When Bi3InSe6 (Cmc21, orthorhombic) is calculated with r²SCAN+rVV10 and r²SCAN, the elastic constant C11 is 86.2 GPa, the elastic constant C12 is 29.0 GPa, the elastic constant C13 is 45.9 GPa, the elastic constant C22 is 75.1 GPa, the elastic constant C23 is 34.7 GPa and the elastic constant C33 is 77.9 GPa. We ran DFT (r2SCAN) on ordered BaGe2.5Si1.5O9 (P-6, hexagonal) and found that its elastic constant C11 is 197 GPa, its elastic constant C12 is 71.9 GPa, its elastic constant C13 is 89.3 GPa, its elastic constant C33 is 245 GPa and its elastic constant C44 is 56.6 GPa. When Al4O7Sr (Pmn21, orthorhombic) is calculated with DFT (r2SCAN), the elastic constant C44 is 27.4 GPa, the elastic constant C55 is 36.4 GPa and the elastic constant C66 is 24.2 GPa. When Ba5OS4 (I4, tetragonal) is calculated with r²SCAN+rVV10 and r²SCAN, the elastic constant C16 is -9.4 GPa. When Ag2HgSiTeS3 (Cm) is calculated with r²SCAN+rVV10 and r²SCAN, the elastic constant C46 is -0.8 GPa. We ran r²SCAN+U and HSE06 on CoH2Na2O6P2 (P212121, orthorhombic) and found that its elastic constant C44 is 30.5 GPa, its elastic constant C55 is 21.3 GPa and its elastic constant C66 is 33.6 GPa. We ran r²SCAN+U and HSE06 on MgMn2O6Sn (R3, rhombohedral) and found that its elastic constant C11 is 308 GPa, its elastic constant C12 is 140 GPa, its elastic constant C13 is 103 GPa, its elastic constant C33 is 245 GPa, its elastic constant C44 is 70.0 GPa and its elastic constant C14 is 10.1 GPa. We ran r²SCAN and HSE06 on AsCu3O6 (Cmc21, orthorhombic) and found that its elastic constant C44 is 21.8 GPa, its elastic constant C55 is 41.2 GPa and its elastic constant C66 is 26.4 GPa. When AuInTe2 (I-42m, tetragonal) is calculated with r²SCAN+rVV10 and r²SCAN, the elastic constant C11 is 36.3 GPa, the elastic constant C12 is 32.1 GPa, the elastic constant C13 is 10.7 GPa, the elastic constant C33 is 33.5 GPa, the elastic constant C44 is 4.8 GPa and the elastic constant C66 is 35.8 GPa. We ran DFT (r2SCAN) on AsBeGeP (Cc, monoclinic) and found that its elastic constant C11 is 178 GPa, its elastic constant C12 is 21.8 GPa, its elastic constant C13 is 51.1 GPa, its elastic constant C22 is 178 GPa, its elastic constant C23 is 51.2 GPa and its elastic constant C33 is 151 GPa. We ran DFT (r2SCAN) on BeS2Zn (Pmn21, orthorhombic) and found that its elastic constant C11 is 154 GPa, its elastic constant C12 is 32.6 GPa, its elastic constant C13 is 62.3 GPa, its elastic constant C22 is 171 GPa, its elastic constant C23 is 67.3 GPa and its elastic constant C33 is 131 GPa. When ordered Hf0.5Zr0.5O2 (I41md, tetragonal) is calculated with DFT (r2SCAN), the elastic constant C11 is 443 GPa, the elastic constant C12 is 22.6 GPa, the elastic constant C13 is 153 GPa, the elastic constant C33 is 477 GPa, the elastic constant C44 is 104 GPa and the elastic constant C66 is 40.1 GPa. When Al4BaSe7 (Pc, monoclinic) is calculated with r²SCAN+rVV10 and r²SCAN, the elastic constant C11 is 74.7 GPa, the elastic constant C12 is 23.7 GPa, the elastic constant C13 is 18.8 GPa, the elastic constant C22 is 67.1 GPa, the elastic constant C23 is 18.2 GPa and the elastic constant C33 is 57.3 GPa. When Sr2Ti6O11N2 (Cm) is calculated with DFT (r2SCAN), the elastic constant C44 is 80.4 GPa, the elastic constant C55 is 49.2 GPa, the elastic constant C66 is 60.0 GPa, the elastic constant C15 is 4.5 GPa, the elastic constant C25 is 5.1 GPa and the elastic constant C35 is 20.8 GPa. In the lab, AgGaS2 (I-42d) shows a C11 of 86.5 GPa (chalcopyrite), a C12 of 58.4 GPa (chalcopyrite, Brillouin scattering), a C13 of 59.2 GPa (chalcopyrite, Brillouin scattering), a C33 of 75.8 GPa (chalcopyrite, Brillouin scattering), a C44 of 24.1 GPa (chalcopyrite, Brillouin scattering) and a C66 of 30.8 GPa (tetragonal, single crystal, 298 K). When tetragonal AgGaS2 is calculated with DFT (r2SCAN), the elastic constant C11 is 90.4 GPa, the elastic constant C12 is 60.7 GPa, the elastic constant C13 is 59.7 GPa, the elastic constant C33 is 79.4 GPa, the elastic constant C44 is 23.6 GPa and the elastic constant C66 is 32.9 GPa. We ran r²SCAN and PBEsol+U on ZrV2Se4 (Cm) and found that its elastic constant C44 is 49.5 GPa, its elastic constant C55 is 44.1 GPa, its elastic constant C66 is 39.7 GPa, its elastic constant C15 is -10.3 GPa, its elastic constant C25 is 7.5 GPa and its elastic constant C35 is 10.5 GPa. We ran r²SCAN+rVV10 and r²SCAN on CIPS (CuInP2S6) and found that its elastic constant C46 is 1.4 GPa. When CaFeLaMoO6 (Pc, monoclinic) is calculated with r²SCAN+U and HSE06, the elastic constant C46 is 4.2 GPa. We ran r²SCAN+rVV10 and r²SCAN on In2Se5 (Cc, monoclinic) and found that its elastic constant C46 is -0.2 GPa. We ran r²SCAN and HSE06 on CoCr2SSe3 (Cm, monoclinic) and found that its elastic constant C44 is 61.5 GPa, its elastic constant C55 is 48.6 GPa, its elastic constant C66 is 30.0 GPa, its elastic constant C15 is -5.2 GPa, its elastic constant C25 is 12.8 GPa and its elastic constant C35 is 3.7 GPa. When AlBa2S5Y (Cmc21, orthorhombic) is calculated with r²SCAN+rVV10 and r²SCAN, the elastic constant C44 is 19.3 GPa, the elastic constant C55 is 39.9 GPa and the elastic constant C66 is 32.0 GPa. When ordered AgBSe1.5S0.5 (C2, monoclinic) is calculated with DFT (r2SCAN), the elastic constant C11 is 93.9 GPa, the elastic constant C12 is 60.2 GPa, the elastic constant C13 is 62.6 GPa, the elastic constant C22 is 132 GPa, the elastic constant C23 is 74.2 GPa and the elastic constant C33 is 132 GPa. When wurtz-stannite Cu2MnS4Si is calculated with r²SCAN and PBEsol+U, the elastic constant C44 is 26.3 GPa, the elastic constant C55 is 26.3 GPa and the elastic constant C66 is 27.5 GPa. As measured, BP (F-43m) has a C11 of 315 GPa (zincblende), a C12 of 83 GPa (single crystal, picosecond interferometry at room temperature) and a C44 of 160 GPa (293 K). When cubic BP is calculated with DFT (r2SCAN), the elastic constant C11 is 361 GPa, the elastic constant C12 is 74.0 GPa and the elastic constant C44 is 197 GPa. We ran r²SCAN+rVV10 and r²SCAN on In4S4Si (Cc, monoclinic) and found that its elastic constant C44 is 8.1 GPa, its elastic constant C55 is 17.0 GPa, its elastic constant C66 is 9.9 GPa, its elastic constant C15 is -0.4 GPa, its elastic constant C25 is 2.6 GPa and its elastic constant C35 is 5.1 GPa. We ran DFT (r2SCAN) on half-Heusler HfCoSb (F-43m) and found that its elastic constant C11 is 301 GPa, its elastic constant C12 is 79.3 GPa and its elastic constant C44 is 80.7 GPa. When As3H4MnNS6 (R3, rhombohedral) is calculated with r²SCAN and PBEsol+U, the elastic constant C11 is 56.8 GPa, the elastic constant C12 is 18.5 GPa, the elastic constant C13 is 8.9 GPa, the elastic constant C33 is 26.4 GPa, the elastic constant C44 is 7.9 GPa and the elastic constant C14 is 1.8 GPa. When FeS14Si2Y6 (P3, trigonal) is calculated with r²SCAN and HSE06, the elastic constant C11 is 117 GPa, the elastic constant C12 is 52.0 GPa, the elastic constant C13 is 58.8 GPa, the elastic constant C33 is 79.8 GPa, the elastic constant C44 is 44.0 GPa and the elastic constant C14 is -1.4 GPa. We ran DFT (r2SCAN) on K3VO2(SO4)2 (P21) and found that its elastic constant C46 is 0.4 GPa. We ran r²SCAN+U and HSE06 on O9Sr3V2Zr (C2, monoclinic) and found that its elastic constant C46 is 8.4 GPa. We ran DFT (r2SCAN) on O7PSr2V (Cm, monoclinic) and found that its elastic constant C44 is 39.2 GPa, its elastic constant C55 is 46.0 GPa, its elastic constant C66 is 21.8 GPa, its elastic constant C15 is -15.5 GPa, its elastic constant C25 is 25.7 GPa and its elastic constant C35 is 5.0 GPa. When AsB3O6 (C2, monoclinic) is calculated with DFT (r2SCAN), the elastic constant C11 is 206 GPa, the elastic constant C12 is 80.0 GPa, the elastic constant C13 is 40.8 GPa, the elastic constant C22 is 58.9 GPa, the elastic constant C23 is 11.8 GPa and the elastic constant C33 is 153 GPa.